r²SCAN gives MoIr2Pt (space group Ama2) an unscreened plasma frequency of 3.74 eV, a r.m.s. Fermi speed of 3.39 ×10⁵ m/s, a bulk resistivity × electron mean free path of 13.0 ×10⁻¹⁶ Ω m², a ħω_p,min of 2.96 eV, a largest principal plasma frequency of 4.18 eV and a ρ$_{0λ}$ along the best axis of 10.9 ×10⁻¹⁶ Ω m².
r²SCAN predicts that monoclinic lanthanum gold oxide La$_{4}$AuO$_{7}$ (space group C2/m) has an unscreened plasma frequency of 2.29 eV, a r.m.s. Fermi speed of 9.31 ×10⁵ m/s, a bulk resistivity × electron mean free path of 86.7 ×10⁻¹⁶ Ω m², a ħω_p,min of 0.02 eV, a largest principal plasma frequency of 3.96 eV and a ρ$_{0λ}$ along the best axis of 29.0 ×10⁻¹⁶ Ω m².
r²SCAN predicts that orthorhombic barium zinc silicide Ba$_{4}$ZnSi$_{3}$ (space group Pmm2) has an unscreened plasma frequency of 1.48 eV, a r.m.s. Fermi speed of 3.34 ×10⁵ m/s, a bulk resistivity × electron mean free path of 87.0 ×10⁻¹⁶ Ω m², a ħω_p,min of 0.53 eV, a largest principal plasma frequency of 2.18 eV and a ρ$_{0λ}$ along the best axis of 47.2 ×10⁻¹⁶ Ω m².
r²SCAN predicts that ZrMn2CP (space group Cmcm) has an unscreened plasma frequency of 2.19 eV, a r.m.s. Fermi speed of 2.11 ×10⁵ m/s, a bulk resistivity × electron mean free path of 24.4 ×10⁻¹⁶ Ω m², a ħω_p,min of 1.60 eV, a largest principal plasma frequency of 2.67 eV and a ρ$_{0λ}$ along the best axis of 16.8 ×10⁻¹⁶ Ω m².
r²SCAN gives monoclinic intermetallic Mg$_{6}$ZnIn$_{3}$ (space group P2$_{1}$/m) an unscreened plasma frequency of 5.95 eV, a r.m.s. Fermi speed of 8.80 ×10⁵ m/s, a bulk resistivity × electron mean free path of 13.2 ×10⁻¹⁶ Ω m², a ħω_p,min of 5.69 eV, a largest principal plasma frequency of 6.19 eV and a ρ$_{0λ}$ along the best axis of 12.1 ×10⁻¹⁶ Ω m².
Measurements on CoSi2 (Fm-3m) find a plasma energy of 5.8 eV (optical). r²SCAN predicts that CoSi2 (space group Cmce) has an unscreened plasma frequency of 4.13 eV, a r.m.s. Fermi speed of 5.88 ×10⁵ m/s, a bulk resistivity × electron mean free path of 18.1 ×10⁻¹⁶ Ω m², a ħω_p,min of 2.07 eV, a largest principal plasma frequency of 4.90 eV and a ρ$_{0λ}$ along the best axis of 13.1 ×10⁻¹⁶ Ω m².
r²SCAN gives Ca3Ga4 (space group Immm) an unscreened plasma frequency of 3.50 eV, a r.m.s. Fermi speed of 4.65 ×10⁵ m/s, a bulk resistivity × electron mean free path of 20.2 ×10⁻¹⁶ Ω m², a ħω_p,min of 2.17 eV, a largest principal plasma frequency of 4.56 eV and a ρ$_{0λ}$ along the best axis of 13.0 ×10⁻¹⁶ Ω m².
r²SCAN gives rhombohedral intermetallic YPd$_{3}$Al$_{9}$ (space group R32) an unscreened plasma frequency of 3.46 eV, a r.m.s. Fermi speed of 7.20 ×10⁵ m/s, a bulk resistivity × electron mean free path of 30.6 ×10⁻¹⁶ Ω m², a ħω_p,min of 3.26 eV, a largest principal plasma frequency of 3.55 eV and a ρ$_{0λ}$ along the best axis of 29.2 ×10⁻¹⁶ Ω m².
r²SCAN predicts that trigonal intermetallic CoRh$_{2}$ (space group P$\bar{3}$m1) has an unscreened plasma frequency of 5.96 eV, a r.m.s. Fermi speed of 4.10 ×10⁵ m/s, a bulk resistivity × electron mean free path of 6.53 ×10⁻¹⁶ Ω m², a ħω_p,min of 3.12 eV, a largest principal plasma frequency of 6.95 eV and a ρ$_{0λ}$ along the best axis of 4.94 ×10⁻¹⁶ Ω m².
r²SCAN predicts that tetragonal intermetallic Cu$_{2}$AuAl (space group P4/mmm) has an unscreened plasma frequency of 8.82 eV, a r.m.s. Fermi speed of 12.0 ×10⁵ m/s, a bulk resistivity × electron mean free path of 7.65 ×10⁻¹⁶ Ω m², a ħω_p,min of 8.58 eV, a largest principal plasma frequency of 8.94 eV and a ρ$_{0λ}$ along the best axis of 7.52 ×10⁻¹⁶ Ω m².
r²SCAN gives Sr3RhSn3 (space group C2/m) an unscreened plasma frequency of 2.48 eV, a r.m.s. Fermi speed of 3.61 ×10⁵ m/s, a bulk resistivity × electron mean free path of 33.3 ×10⁻¹⁶ Ω m², a ħω_p,min of 1.29 eV, a largest principal plasma frequency of 3.67 eV and a ρ$_{0λ}$ along the best axis of 15.3 ×10⁻¹⁶ Ω m².
r2SCAN+rVV10 gives orthorhombic barium platinum bismuth antimonide BaPtBiSb (space group Cmcm) an unscreened plasma frequency of 3.83 eV, a r.m.s. Fermi speed of 7.39 ×10⁵ m/s, a bulk resistivity × electron mean free path of 25.6 ×10⁻¹⁶ Ω m², a ħω_p,min of 2.47 eV, a largest principal plasma frequency of 4.67 eV and a ρ$_{0λ}$ along the best axis of 18.3 ×10⁻¹⁶ Ω m².
r²SCAN predicts that Zr6FeCu (space group I4/mmm) has an unscreened plasma frequency of 3.31 eV, a r.m.s. Fermi speed of 3.47 ×10⁵ m/s, a bulk resistivity × electron mean free path of 16.6 ×10⁻¹⁶ Ω m², a ħω_p,min of 2.56 eV, a largest principal plasma frequency of 3.63 eV and a ρ$_{0λ}$ along the best axis of 13.9 ×10⁻¹⁶ Ω m².
r²SCAN predicts that tetragonal intermetallic Sr$_{2}$Pt$_{3}$InAl$_{4}$ (space group P$\bar{4}$m2) has an unscreened plasma frequency of 4.78 eV, a r.m.s. Fermi speed of 5.97 ×10⁵ m/s, a bulk resistivity × electron mean free path of 13.2 ×10⁻¹⁶ Ω m², a ħω_p,min of 2.95 eV, a largest principal plasma frequency of 5.46 eV and a ρ$_{0λ}$ along the best axis of 10.0 ×10⁻¹⁶ Ω m².
r²SCAN predicts that orthorhombic intermetallic HoPtAl (space group Pnma) has an unscreened plasma frequency of 3.64 eV, a r.m.s. Fermi speed of 4.78 ×10⁵ m/s, a bulk resistivity × electron mean free path of 19.6 ×10⁻¹⁶ Ω m², a ħω_p,min of 2.88 eV, a largest principal plasma frequency of 3.97 eV and a ρ$_{0λ}$ along the best axis of 16.7 ×10⁻¹⁶ Ω m².
r²SCAN predicts that tetragonal scandium iron palladium carbide Sc$_{2}$FePdC (space group P4/mmm) has an unscreened plasma frequency of 3.64 eV, a r.m.s. Fermi speed of 3.39 ×10⁵ m/s, a bulk resistivity × electron mean free path of 13.7 ×10⁻¹⁶ Ω m², a ħω_p,min of 3.33 eV, a largest principal plasma frequency of 4.19 eV and a ρ$_{0λ}$ along the best axis of 11.7 ×10⁻¹⁶ Ω m².
r²SCAN gives monoclinic intermetallic AgIn$_{4}$Bi (space group C2/m) an unscreened plasma frequency of 5.05 eV, a r.m.s. Fermi speed of 8.27 ×10⁵ m/s, a bulk resistivity × electron mean free path of 17.4 ×10⁻¹⁶ Ω m², a ħω_p,min of 4.01 eV, a largest principal plasma frequency of 5.96 eV and a ρ$_{0λ}$ along the best axis of 13.7 ×10⁻¹⁶ Ω m².
r²SCAN predicts that orthorhombic intermetallic Mn$_{2}$Pd$_{5}$Au (space group Pbam) has an unscreened plasma frequency of 5.26 eV, a r.m.s. Fermi speed of 5.10 ×10⁵ m/s, a bulk resistivity × electron mean free path of 11.4 ×10⁻¹⁶ Ω m², a ħω_p,min of 5.20 eV, a largest principal plasma frequency of 5.35 eV and a ρ$_{0λ}$ along the best axis of 10.8 ×10⁻¹⁶ Ω m².
r²SCAN predicts that hexagonal scandium zirconium silicide ScZrSi (space group P$\bar{6}$2m) has an unscreened plasma frequency of 1.51 eV, a r.m.s. Fermi speed of 1.48 ×10⁵ m/s, a bulk resistivity × electron mean free path of 34.4 ×10⁻¹⁶ Ω m², a ħω_p,min of 1.36 eV, a largest principal plasma frequency of 1.57 eV and a ρ$_{0λ}$ along the best axis of 30.9 ×10⁻¹⁶ Ω m².
In the lab, VSi2 (P6222) shows a plasma energy of 2.75 eV (Drude fit to optical constants). r²SCAN gives C40 VSi2 (space group P6222) an unscreened plasma frequency of 2.79 eV, a r.m.s. Fermi speed of 2.63 ×10⁵ m/s, a bulk resistivity × electron mean free path of 20.1 ×10⁻¹⁶ Ω m², a ħω_p,min of 2.32 eV, a largest principal plasma frequency of 3.54 eV and a ρ$_{0λ}$ along the best axis of 17.0 ×10⁻¹⁶ Ω m².
r²SCAN gives tetragonal intermetallic MgVRh (space group I4/mmm) an unscreened plasma frequency of 2.89 eV, a r.m.s. Fermi speed of 3.50 ×10⁵ m/s, a bulk resistivity × electron mean free path of 25.4 ×10⁻¹⁶ Ω m², a ħω_p,min of 1.55 eV, a largest principal plasma frequency of 3.37 eV and a ρ$_{0λ}$ along the best axis of 19.7 ×10⁻¹⁶ Ω m².
r²SCAN predicts that naldrettite (Pd$_{2}$Sb) has an unscreened plasma frequency of 3.14 eV, a r.m.s. Fermi speed of 5.27 ×10⁵ m/s, a bulk resistivity × electron mean free path of 27.8 ×10⁻¹⁶ Ω m², a ħω_p,min of 2.94 eV, a largest principal plasma frequency of 3.40 eV and a ρ$_{0λ}$ along the best axis of 25.7 ×10⁻¹⁶ Ω m².
r²SCAN gives Y7Ir2Te2 (space group Imm2) an unscreened plasma frequency of 1.37 eV, a r.m.s. Fermi speed of 1.82 ×10⁵ m/s, a bulk resistivity × electron mean free path of 52.3 ×10⁻¹⁶ Ω m², a ħω_p,min of 0.81 eV, a largest principal plasma frequency of 1.96 eV and a ρ$_{0λ}$ along the best axis of 28.3 ×10⁻¹⁶ Ω m².
r²SCAN gives orthorhombic intermetallic Mg$_{3}$Pd$_{5}$ (space group Pbam) an unscreened plasma frequency of 4.46 eV, a r.m.s. Fermi speed of 6.42 ×10⁵ m/s, a bulk resistivity × electron mean free path of 17.0 ×10⁻¹⁶ Ω m², a ħω_p,min of 3.96 eV, a largest principal plasma frequency of 4.80 eV and a ρ$_{0λ}$ along the best axis of 15.6 ×10⁻¹⁶ Ω m².